Calculated properties

formula	space group	system	theory	remark	result	observed
RbLiSeO4	F-43m	-	MN15-L	-	calculated E_g 2.77 eV	-
Zr₆AlC	R-3	-	r²SCAN+D3(BJ)	-	ΔE_f -0.34 eV per atom	-
LuScAs₂O₈	I-4m2	shear strain of +1.5% between the [001] and [100] directions	optB88-vdW	-	E_strain 0.642 meV per atom; τ_shear 1.090 GPa	-
SrGa₂	P6/mmm	-	HSE06	-	density of states within about 0.2 eV of the Fermi energy 0.353 states/eV per atom; mean magnitude of the group velocity on the Fermi surface 6.353 10⁵ m/s	-
RbKO	F-43m	-	PBEsol	without LO-TO splitting	highest phonon wavenumber at q = 0 (without LO–TO splitting) 189 cm⁻¹	-
Ca2ZnH3O3F3	Cm	-	PBEsol	-	highest Γ-point phonon frequency of the simulation cell 3281 cm⁻¹	-
RbLiCdTe₂	I-4m2	-	PET-OMAD-S (machine-learned potential)	-	G_Hill 10.33 GPa; VRH-averaged elastic modulus E 26.40 GPa; C11 44.37 GPa; C12 7.42 GPa; C13 11.04 GPa; C33 31.47 GPa	-
ZrTaRu	I4mm	-	PBEsol	-	mean atomic volume 17.3 Å^3/atom	-
Na3InP2	Ibam	-3% biaxial strain in the (001) plane, other dimensions held	HSE06	-	calculated E_g 1.69 eV	unstrained Na3InP2 (P21/c): band gap = 1.37 eV (powder, UV-Vis reflectance)
In5Ga3N8	Cm	-	PET-OMAD-S (machine-learned potential)	-	ΔE_f -0.19 eV per atom	-
RbO₃Cl	P2₁/m	-	PBE0-1/3	-	calculated E_g 9.11 eV	-
SiSn	P63mc	+1% biaxial strain in the (0001) plane	HSE06	-	calculated E_g 0.76 eV	-